First-principles data

TiN: the TiN(001) surface with 2 O and 1 H added, and 1 N removed, structure 94483c; DFT-r2SCAN; energy relative to the initial configuration -0.49 eV
Ga₃InAs₄ strained by +0% and capped with GaInAs₂, cation layer first; our DFT code (PBE) (remark: positive if it keeps its carrier in the second material); valence-band discontinuity ΔE_V -0.0924 eV; ΔE_c -0.0790 eV
Ir/BaZrO₃ (BO₂ termination, ε = −2%, Sr and Ti in the oxide surface region); PBEsol slabs in finite fields; dead-layer equivalent oxide thickness 0.329 Å of SiO₂; equivalent oxide thickness (EOT) of the capacitor 1.20 Å
orthorhombic DyRuSi [Pnma, orthorhombic]; DFT-r2SCAN; volume per atom 17.7 Å3/atom
tetragonal CaRh₂Si₂(103) surface [I4/mmm, tetragonal]; DFT-r2SCAN; workfunction 3.96 eV
tetragonal Zr₄Cu₇Al₄ [I-42m, tetragonal]; DFT-r2SCAN; ρ 6.55 g/cm³; signed distance to the hull of all other phases (positive above) 27 meV per atom; cohesive energy 4.68 eV atom⁻¹; D(E_F) 0.33 per eV per atom
trigonal NiAuSb₂(10-10) surface [P-3m1, trigonal]; RPBE; DFT-RPBE adsorption energy E_ads of C 3.69 eV; CH₃ adsorption energy (RPBE) 0.95 eV; energy of adsorption of C minus that of CH₃ using the Hammer–Hansen–Nørskov revised PBE (RPBE) functional 2.75 eV
SrLu2O4 [Pnma]; DFT-r2SCAN; enthalpy of formation -3.63 eV atom⁻¹
NV⁻ in 3C-SiC with cap Ge+Ge+Ge at (−2, −2, +0.5)% strain; ΔSCF r²SCAN with Berry-phase dipoles; Stark dipole moment along z 1.23 D
cubic mercury difluoride; DFT-r2SCAN; net magnetization 0.00 Bohr magnetons per atom
triclinic Li₃AlSe₃ [P1, triclinic]; DFT-HSE06; calculated E_g 3.60 eV
orthorhombic BaNiSi(001) surface [Pnma, orthorhombic], nonmagnetic calculation; DFT-r2SCAN; workfunction 2.11 eV
tetragonal AcCuAlSi₂(110) surface [I4mm, tetragonal]; DFT-r2SCAN; workfunction 4.16 eV
beryllium-doped GaAs containing 10 mol% GaP, with a dopant concentration of 10^18.85 cm⁻³, after growth in 10^−1 bar of hydrogen at 1000 °C and anion share 0.5 followed by annealing at 475 °C; VASP (PBEsol); log10 hole carrier concentration (cm-3) 18.85
tetragonal KAcSbH [P4/nmm, tetragonal]; r²SCAN+rVV10; enthalpy of formation -0.77 eV atom⁻¹
NaAs4O6I [P6/mmm]; r²SCAN+rVV10; net magnetization 0.00 Bohr magnetons per atom
CoSi₂ in the type-B orientation on silicon with a substrate doping of 3 × 10²⁰ cm⁻³; our DFT code (r²SCAN); electron barrier Φ_e 0.544 eV; depth of the Fermi energy within the bands of the slab itself 0.00 eV; log10 of ρ_c for the p-type contact -8.94 Ω cm²
tetragonal LaPtGe(112) surface [I4₁md, tetragonal]; DFT-r2SCAN; specific surface energy 1.01 J/m2
monoclinic NbReO₆ [P2₁, monoclinic]; r²SCAN+rVV10; net magnetization 0.00 Bohr magnetons per atom
monoclinic ScCF [C2/m, monoclinic]; r²SCAN+rVV10; exfoliation energy excluding the vdW contribution 3.6 meV Å⁻²
rhombohedral BaPt₃ [R-3m, rhombohedral]; DFT-r2SCAN; volume per atom 20.3 Å3/atom
B2 LiMg; DFT-r2SCAN; enthalpy of formation -0.05 eV atom⁻¹
trigonal strontium disilicide [P-3m1, trigonal]; DFT-PBE; enthalpy of formation -0.36 eV atom⁻¹ [experimental value: SrSi2 (I41/amd): formation enthalpy -120.9 kJ/mol (298 K, Knudsen effusion mass spectrometry and weight loss)]
orthorhombic SmFe₂B₂ [Fddd, orthorhombic]; DFT-PBEsol (remark: 4f moments left out); net magnetization 0.00 Bohr magnetons per atom